Computed values

Crystal	Symmetry	System	Method	Result	lab value
Na2Mg(SeO4)2·2H2O	P-1	-	r2SCAN	H 1s electron count per atom (filled states) 0.4; band center ε_1s − E_VBM of occupied H states -6.60 eV; Se 4p electron count per atom (filled states) 1.4; band center ε_4p − E_VBM of occupied Se states -4.96 eV; O 2p electron count per atom (filled states) 5.0; band center ε_2p − E_VBM of occupied O states -2.18 eV	-
Ga₂ZrSc₂	P4/mbm	-	r2SCAN	mean Zr spin moment together with the spin it induces in its surroundings 1.93 Bohr magnetons	-
SnGaLa₂	P2₁/m	Sn-119 Mossbauer data	r2SCAN	isomer shift at Sn nuclei (CaSnO₃ or SnO₂ standard) 1.87 mm/s; ΔEQ(Sn) 0.93 mm/s; EFG Vzz (Sn) -9.97 ×10²¹ V/m²; (Vxx − Vyy)/Vzz at the Sn site 0.89	-
Tl2Cd2(SO4)3	P212121	-	r2SCAN	conduction-band effective mass along a 3.3 m0; electron effective mass along [001] 3.4 m0; b-axis electron effective mass 3.5 m0	-
C₅H₉N₂O₄P	P2₁	-	r2SCAN+rVV10	average electron effective mass 8.90 m0	-
Rh₆MgSiP₃	P-6m2	-	r2SCAN	E_form -0.85 eV atom⁻¹	-
BaTi2O5	C2/m	-	r2SCAN	Ba 5p electron count per atom (filled states) 5.9; band center ε_5p − E_VBM of occupied Ba states -10.34 eV; Ti 3d electron count per atom (filled states) 2.0; band center ε_3d − E_VBM of occupied Ti states -3.22 eV; O 2p electron count per atom (filled states) 5.0; band center ε_2p − E_VBM of occupied O states -2.40 eV	-
Tl2AlPu3O12	C2/m	-	r2SCAN shifted to the HSE06 gap	calculated blueshift of the absorption onset from the bandgap 0.10 eV; direct absorption edge (α = 10 μm⁻¹) 2.54 eV; α at 589 nm (direct transitions only) 0.00 per μm; photovoltaic efficiency limit of a 0.5 μm film from direct optical transitions 12.3 %	-
Cr₂AcRbO₈	P-3m1	-	r2SCAN	ab-plane effective electron mass 2.5 m0; electron effective mass along [001] 11 m0	-
Tl₄OIF	P2₁/m	-	r2SCAN+rVV10	I 5p electron count per atom (filled states) 5.2; band center ε_5p − E_VBM of occupied I states -1.62 eV; F 2p electron count per atom (filled states) 5.6; band center ε_2p − E_VBM of occupied F states -3.72 eV	-
wurtzite BP	-	-	r2SCAN	shear modulus 174 GPa; elastic modulus 390 GPa; ν 0.12; density 2.97 g cm⁻³; K 170 GPa; elastic anisotropy index Aᵁ 0.15	BP (F-43m): shear modulus 136 GPa, Young's modulus 324 GPa, Poisson's ratio 0.19; BP (cubic zinc-blende, F-43m): bulk modulus 179 GPa (single crystal, 300 K, single-crystal synchrotron XRD in diamond anvil cell); BP (sphalerite, F-43m): density 2.97 g/cm³ (theoretical (X-ray) density)
CeAg₂CsBr₆	R3	-	HSE06	calculated smallest direct band-gap energy Eg,dir 3.28 eV	-
Zn₂LaSi₂	P4/mmm	-	r2SCAN	absorption cross section per particle volume (C_abs/V) for a small sphere immersed in water, 400 to 700 nm 12 μm²/μm³; absorption cross section per particle volume (C_abs/V) for a small sphere immersed in water, 700 to 1350 nm 4.7 μm²/μm³	-
SrCuInS3	P21/m	-	r2SCAN shifted to the HSE06 gap	refractive index at 589 nm for light polarized at 36° to a 2.57; refractive index nb at 589 nm 2.61; refractive index n for 589 nm light polarised at 50° to the c axis 2.92	-
Pt₂Ca₂Sr₃	C2/m	-	r2SCAN	volume 33.3 Å3/atom	-
Sc3Ga4Al2	C2/m	-	r2SCAN	optical reflectivity R at 450 nm 53 %; optical reflectivity R at 550 nm 52 %; optical reflectivity R at 633 nm 56 %; optical reflectivity R at 650 nm 57 %	-